DFT results

## ZrTaC₂ (R-3m)
revPBE results
density of states N(E) averaged over approximately EF ± 0.2 eV: 0.286 states/eV per atom
average band velocity magnitude at EF: 7.246 10⁵ m/s

## Mn₂CoPd (P4/mmm)
r²SCAN results
density of states N(E) averaged over approximately EF ± 0.2 eV: 0.329 states/eV per atom
average band velocity magnitude at EF: 5.614 10⁵ m/s
degree of spin polarisation around EF: 26.33 %
highest spin magnetic moment among all atomic sites: 3.729 μ_B

## Mn3Ge (Pm-3m)
GGA-PBE results
density of states N(E) averaged over approximately EF ± 0.2 eV: 1.094 states/eV per atom
average band velocity magnitude at EF: 1.885 10⁵ m/s
degree of spin polarisation around EF: 59.55 %
highest spin magnetic moment among all atomic sites: 1.705 μ_B
experiment: ordered moment 0.87 μB (powder, for Mn, saturation magnetisation per Mn)

## RuCo (Pm-3m)
RPBE results
density of states N(E) averaged over approximately EF ± 0.2 eV: 1.630 states/eV per atom
average band velocity magnitude at EF: 3.300 10⁵ m/s
degree of spin polarisation around EF: -48.58 %
highest spin magnetic moment among all atomic sites: 1.355 μ_B